Simulation summary

orthorhombic InGa₂N₃ in Cmc2₁
functional: HSE06@PBE
calculated E_gap: 2.15 eV

rhombohedral K₄PtPd in R-3m, (11-20) facet, t_film = 5.4 Å
functional: HSE06@PBE
calculated E_gap: 1.23 eV

rhombohedral Bi₂SSeTe in R3m, two-dimensional (2D) nanosheet, 1-layer
functional: HSE06@PBE
calculated E_gap: 1.53 eV

orthorhombic ordered Ge₀.₅Si₀.₅O₂ in Cmmm, (010) facet, t_film = 12.3 Å
functional: DFT (PBE)
calculated E_gap: 2.23 eV

cubic C in Fd-3m, (111) facet, slab thickness 8.2 Å, H-passivated
functional: DFT (LDA)
calculated E_gap: 2.86 eV
measured: C (diamond, Fd-3m): band gap = 5.47 eV (undoped)

Al2PAs in R3m, (11-20) surface, 11.9 Å film
functional: HSEsol
calculated E_gap: 1.75 eV

monoclinic H₁₆AsP₃F₄ in Cm
functional: r2SCAN+D3(BJ)-ATM
calculated E_gap: 5.78 eV

rhombohedral GeBi₂Te₄ in R-3m
functional: DFT (LDA)
calculated E_gap: 0.49 eV
measured: band gap = 0.2 eV (0 K)

Mg6P3BrCl2 in R32
functional: PBE0@PBE
calculated E_gap: 2.56 eV

Cd2In2AlGaO8 in C2/m
functional: HSE06@PBE
calculated E_gap: 2.60 eV

orthorhombic HfSiO₄ in Cmmm
functional: HSE06@PBE
calculated E_gap: 3.70 eV
measured: HfSiO4 (amorphous): band gap = 6.0 eV

monoclinic MnPd₄Zn in P2₁/m
functional: DFT (LDA)
remark: not the ground state
calculated E_gap: 0.00 eV

orthorhombic PbBr₂ in Pnma, two-dimensional (2D) nanosheet, 2-layer-thick film
functional: rev-vdW-DF2
calculated E_gap: 2.59 eV

monoclinic As₂Se₃ in C2/m, two-dimensional (2D) nanosheet, 2-layer-thick film
functional: revPBE+D3(BJ)
calculated E_gap: 0.74 eV
measured: bulk As2Se3 (amorphous): optical gap = 1.76 eV (Tauc plot)

PbSn2Se3 in P-3m1, (11-20) surface, 4.2 Å film
functional: hybrid DFT (HSE06)
calculated E_gap: 1.76 eV

α-PbO in P4/nmm, sheet, 3 layers
functional: WC
calculated E_gap: 1.64 eV
measured: bulk PbO (litharge (α, tetragonal), P4/nmm): band gap = 1.9 eV

GeO₂, film, in (101) orientation,, roughly 7 Å in thickness, outermost O sites occupied by Se
functional: DFT (PBEsol)
calculated E_gap: 0.68 eV

monoclinic ordered W₀.₅Mo₀.₅Se₀.₅Te₁.₅ in P2₁/m
functional: HSE06@PBE
calculated E_gap: 1.16 eV

orthorhombic WGeSi in Fmm2
functional: DFT (r2SCAN)
calculated E_gap: 0.00 eV

trigonal TiSiC₂ in P3m1, (11-20) facet, t_film = 4.9 Å
functional: RPBE
calculated E_gap: 0.46 eV

tetragonal Co₂NiSi₆ in I4/mmm, (101) facet, t_film = 11.1 Å
functional: DFT (PBEsol)
calculated E_gap: 0.00 eV

monoclinic ordered Sn₀.₅Si₀.₅HfO₄ in P2
functional: HSE06@PBE
calculated E_gap: 5.42 eV

CaZn2P2 in P-3m1, (11-20) surface, 6.0 Å film
functional: DFT (r2SCAN)
calculated E_gap: 1.06 eV

InAlPAs in R3m, (11-20) surface, 4.1 Å film
functional: hybrid DFT (HSE06)
calculated E_gap: 2.55 eV

rhombohedral BiSbI₆ in R3, two-dimensional (2D) nanosheet, 1-layer
functional: PBE+D3(BJ)
calculated E_gap: 2.30 eV

rhombohedral CrBr₃
functional: hybrid DFT (HSE06)
calculated E_gap: 2.89 eV
measured: optical gap = 1.68 eV (4.2 K, optical absorption)

monoclinic ordered Mg₀.₅Cd₀.₅Se₀.₅S₀.₅ in Cm
functional: DFT (r2SCAN)
calculated E_gap: 2.10 eV

HfVN2 in P-6m2, (11-20) surface, 4.4 Å film
functional: DFT (PBE)
calculated E_gap: 0.00 eV

monoclinic ordered W₀.₇₅Mo₀.₂₅S₁.₂₅Te₀.₂₅Se₀.₅ in Pm
functional: vdW-DF-cx
calculated E_gap: 0.82 eV

rock-salt ZrN in Fm-3m, (110) surface, 13.0 Å film
functional: DFT (PBEsol)
calculated E_gap: 0.00 eV
measured: bulk ZrN (Fm-3m): band gap = 0 eV (a metal, no gap)

In2AlGaP3As in Cm
functional: GW (G₀W₀@PBE)
calculated E_gap: 1.55 eV

tetragonal Sr₂TiSnO₆ in P4mm
functional: DFT (LDA)
calculated E_gap: 3.14 eV